Computed values

## TiZrHf2O8 [Pm, #6], +1.5% biaxial strain in the (010) plane
PBE results
calculated smallest direct gap: 3.006 eV

## Zn2Cd2Se3Te [Cm, #8], -4.5% biaxial strain in the (001) plane
GLLB-SC results
calculated smallest direct gap: 0.655 eV

## Ru2Ir5Co5 [P3m1], -2.25% biaxial strain in the (0001) plane
PET-OMat-S (machine-learned potential) results
strain energy Es: 23.15 meV/atom
mean in-plane normal stress in the tension-positive convention: -13.15 GPa

## rutile GeO2, at 3 GPa
PBEsol results
average volume per atom: 9 Å^3/atom
measured: GeO2 (P42/mnm) at ambient pressure: volume = 9.26 Å³/atom (diffraction)

## MnMgSeTe [Pmm2, #25]
PET-OMat-S (machine-learned potential) results
remark: not the ground state
wavenumber of the lowest-lying optical phonon at the Brillouin zone centre (negative if imaginary): 56.80 cm⁻¹

## BiMn2CuSe4 [Cm, #8], -2% uniaxial strain along [010]
PBEsol results
average volume per atom: 24 Å^3/atom

## Sn2CuAu [P-3m1, #164], +0.75% uniaxial strain along [1-100]
revPBE+D3(BJ) results
strain energy Es: 0.061 meV/atom
uniaxial stress (tension positive): 0.232 GPa

## HfSiO4 [Cmmm, #65]
PET-MAD-S 1.6 (machine-learned potential) results
wavenumber of the lowest-lying optical phonon at the Brillouin zone centre (negative if imaginary): 150.6 cm⁻¹